Calculated properties

We ran HSE on TiRuRhAl (space group F-43m) and found that its calculated Eg^dir is 0.574 eV.
We ran HSE on Pb2ZnWO6 (space group I4/m) and found that its calculated Eg^dir is 3.646 eV.
We ran r²SCAN+rVV10 on CBr3F3Ge (space group C2/m) (at 3 GPa) and found that its calculated Eg^dir is 3.630 eV.
We ran evGW0@r²SCAN on Cu2InBS4 (space group I-4) and found that its calculated Eg^dir is 1.992 eV.
We ran DD-r²SCANH on NaLaHf2O6 (space group R3) and found that its calculated Eg^dir is 6.724 eV.
We ran HSE on Zn6SSe2Te3 (space group Pmm2) and found that its calculated Eg^dir is 2.007 eV.
We ran HSE03 on HfSeTe (space group P21/m) and found that its calculated Eg^dir is 0.423 eV.
When ordered Mg0.25Cd0.25Zn0.5O (space group I-4m2) is calculated with r²SCAN, the calculated Eg^dir is 2.700 eV.
We ran SCAN+rVV10 on calcium tellurite (space group P21/c) and found that its calculated Eg^dir is 3.856 eV.
When NaBiCl6 (space group R-3m) is calculated with evGW@r²SCAN, the calculated Eg^dir is 3.873 eV.
When ordered Mg0.5Zn0.5PbS2 (space group I-4) (at 2 GPa) is calculated with HSE, the calculated Eg^dir is 2.310 eV.
When stannic selenide (space group R-3m) is calculated with HSE06+D3, the calculated Eg^dir is 1.459 eV. When SnSe2 (CdI2 type (C6), P-3m1) is measured, the smallest direct gap is 1.62 eV (direct transition, optical absorption).
When C6Br2N4S2 (space group P21/c) (at 6 GPa) is calculated with DFT-LDA, the calculated Eg^dir is 0.992 eV.
When C10H12O8 (space group P-1) is calculated with r²SCAN, the calculated Eg^dir is 3.329 eV.
When Ag3P11 (space group Cm) (+1% biaxial strain in the (100) plane) is calculated with DFT-LDA, the calculated Eg^dir is 1.139 eV.
When Zn4STe3 (space group R3m) is calculated with HSEsol, the calculated Eg^dir is 1.301 eV.
When AlSH (space group P1) (on the lattice of GaSH) is calculated with DD-PBE0, the calculated Eg^dir is 4.046 eV.
We ran r²SCAN0 on Au2CdSiSe3Te (space group Cm) (at 0.5 GPa) and found that its calculated Eg^dir is 1.488 eV.
We ran HSE on RbYBiH (space group R3m) (on the lattice of RbInBiH) and found that its calculated Eg^dir is 2.118 eV.
We ran AM05 on Pb3MgSe4 (space group R-3m) (+0.75% uniaxial strain along [1-100]) and found that its calculated Eg^dir is 0.546 eV.
When Ba2GeSe4 (space group P21/m) (+3% biaxial strain in the (100) plane) is calculated with BEEF-vdW, the calculated Eg^dir is 1.671 eV.
When Li6PO5I (space group F-43m) (+2% biaxial strain in the (001) plane) is calculated with HSE, the calculated Eg^dir is 6.808 eV, the strain-induced change in total energy is 2.974 meV atom⁻¹ and the mean in-plane stress σ∥ (positive = tensile) is 2.302 GPa.
We ran N12-SX on C8Br8O2Te2 (space group P-1) and found that its calculated Eg^dir is 1.637 eV.
We ran rVV10 on C7H7FO4 (space group P-1) and found that its calculated Eg^dir is 2.663 eV.
When Na2InH5 (space group P4/mmm) is calculated with SCAN, the calculated Eg^dir is 1.113 eV.
When CF4 (space group Cmc21) (at 3 GPa) is calculated with r²SCAN+rVV10, the calculated Eg^dir is 10.64 eV.
We ran HSE on SrZnF4 (space group Cmcm) and found that its calculated Eg^dir is 6.477 eV.
We ran HSE on SnC2N2Se2 (space group P-1) and found that its calculated Eg^dir is 2.943 eV.
We ran DD-RSH-CAM on C14H10Br2 (space group P21/c) (at 1 GPa) and found that its calculated Eg^dir is 6.003 eV.
We ran DSH on HgBrI (space group Cmc21) (at 4 GPa) and found that its calculated Eg^dir is 2.252 eV. Experimentally, HgBrI (alloy, Cmc21) at ambient pressure has a band gap of 2.7 eV (approximate absorption edge from UV-vis diffuse reflectance).
When MgTiN2 (space group P3m1) is calculated with HSE, the calculated Eg^dir is 2.988 eV.
When ruthenium tetraoxide (space group C2/c) (at 1 GPa) is calculated with DSH, the calculated Eg^dir is 5.415 eV.